Computed values

crystal & symmetry & system & functional & remark & result & experiment \\
\hline
In2AlAs3 & P63mc & - & r²SCAN & - & calculated lowest direct bandgap 0.714 eV & - \\
Y2C3N6 & C2/m & - & DD-RSH-CAM+SOC & - & calculated lowest direct bandgap 4.792 eV & - \\
Al5N3O3 & Pmm2 & - & r²SCAN & - & calculated lowest direct bandgap 4.206 eV & - \\
tetragonal HgZn$_{4}$Te$_{5}$ & I-4m2 & - & HSE & - & calculated lowest direct bandgap 1.532 eV & - \\
orthorhombic Sc$_{4}$Se$_{3}$SCl$_{4}$ & Fmm2 & (001) plane strained biaxially by +2%, remaining dimensions unchanged & HSE06+D3(BJ) & - & calculated lowest direct bandgap 2.659 eV; energy difference ΔE with respect to the unstrained lattice 8.222 meV atom⁻¹; mean in-plane normal stress in the tension-positive convention 2.702 GPa & - \\
ilmenite-type ZnSnO$_{3}$ & - & ε_[0001] = +3.6%, uniaxial & r²SCAN & - & calculated lowest direct bandgap 2.204 eV & unstrained ZnSnO3 (R-3): band gap 3.7 eV (powder, optical absorption) \\
1T-TiS$_{2}$ & P-3m1 & under +2.4% shear between [1-100] and [11-20] & HSE06+D3(BJ) & doubtful & calculated lowest direct bandgap 0.897 eV & - \\
zinc-blende GaSb & F-43m & (111) plane strained biaxially by +2.4%, remaining dimensions unchanged & r²SCAN & doubtful: the gap is so narrow that the bands may be crossed or inverted & calculated lowest direct bandgap 0.121 eV & unstrained GaSb (zincblende, F-43m): band gap 0.73 eV (300 K) \\
monoclinic K$_{2}$TeSe$_{3}$ & Cc & - & HISS & - & calculated lowest direct bandgap 2.929 eV & - \\
trigonal Al$_{2}$PAs & P3m1 & ε_[0001] = +1.5%, uniaxial & GGA-PBEsol & - & calculated lowest direct bandgap 1.964 eV & - \\
In4P3Sb & Amm2 & - & LC-ωPBE & - & calculated lowest direct bandgap 4.936 eV & - \\
rhombohedral Mg$_{3}$Hg$_{2}$Te$_{5}$ & R3m & at 2 GPa & HSE & - & calculated lowest direct bandgap 1.328 eV & - \\
trigonal CsLiNiF$_{6}$ & P312 & - & HSE & - & calculated lowest direct bandgap 4.712 eV & - \\
monoclinic SrBa$_{2}$Br$_{5}$Cl & Cm & - & r²SCAN & - & calculated lowest direct bandgap 5.114 eV & - \\
rutile GeO2 & P42/mnm & +2% uniaxial strain along [001] & HSE & - & calculated lowest direct bandgap 3.462 eV & unstrained GeO2 (rutile, P42/mnm): band gap 4.68 eV \\
orthorhombic InAl$_{3}$P$_{3}$Sb & Pmm2 & (001)-plane biaxial strain: -1.5% & r²SCAN & - & calculated lowest direct bandgap 1.266 eV & - \\
orthorhombic InAl$_{2}$Sb$_{3}$ & Imm2 & - & SOGGA11-X & - & calculated lowest direct bandgap 2.976 eV & - \\
trigonal In$_{3}$P$_{2}$As & P3m1 & - & GGA-PBEsol & doubtful: the gap is so narrow that the bands may be crossed or inverted & calculated lowest direct bandgap 0.138 eV & - \\
orthorhombic Y$_{2}$O$_{3}$ & Pbcn & - & DD-r2SCANH & - & calculated lowest direct bandgap 7.106 eV & Y2O3 (Ia-3): band gap 5.6 eV (approximate) \\
monoclinic Sc$_{2}$CuAgSn$_{2}$S$_{6}$ & Cm & uniaxial strain ∥ [100]: +2%, transverse dimensions constant & CAM-B3LYP & - & calculated lowest direct bandgap 4.845 eV & - \\
trigonal Sr$_{3}$STe$_{2}$ & P-3m1 & with the lattice vectors of Ba$_{3}$STe$_{2}$ & GGA-PBEsol & - & calculated lowest direct bandgap 1.966 eV & - \\
TiPt2S5Se & P3m1 & - & rVV10 & doubtful: the gap is so narrow that the bands may be crossed or inverted & calculated lowest direct bandgap 0.267 eV & - \\
Al5AsSb4 & I-4m2 & - & r²SCAN & - & calculated lowest direct bandgap 1.284 eV & - \\
stannite Cu$_{2}$ZnSnSe$_{4}$ & - & - & HSE & - & calculated lowest direct bandgap 0.606 eV & Cu2ZnSnSe4 (kesterite, I-4): band gap 1.05 eV (300 K, direct) \\
monoclinic MgGa$_{4}$O$_{7}$ & C2/c & at 1.5 GPa & HSE & - & calculated lowest direct bandgap 4.568 eV & - \\
triclinic Mg$_{2}$Si$_{3}$GeO$_{10}$ & P-1 & - & GGA-PBEsol & - & calculated lowest direct bandgap 4.489 eV & - \\
orthorhombic Al$_{3}$NPAs & Imm2 & at 10 GPa & r²SCAN & - & calculated lowest direct bandgap 1.056 eV & - \\
BiInS3 & P21/m & +0.8% biaxial strain in the (010) plane & DD-RSH-CAM & - & calculated lowest direct bandgap 2.460 eV & BiInS3 (Pnma): band gap 1.3 eV (film, 500 nm, optical absorption) \\
orthorhombic BaSr$_{2}$O$_{3}$ & Immm & - & HSE & - & calculated lowest direct bandgap 3.942 eV & - \\
Na2ScGaS4 & I-4 & - & GW (G0W0@PBEsol) & - & calculated lowest direct bandgap 4.776 eV & - \\
tetragonal YAgS$_{2}$ & P-42$_{1}$m & - & r2SCAN+D3(BJ) & - & calculated lowest direct bandgap 1.618 eV & - \\
cubic LiHfRhPb & F-43m & - & HSE & - & calculated lowest direct bandgap 2.158 eV; directionally averaged hole effective mass (harmonic mean) 0.454 m₀ & - \\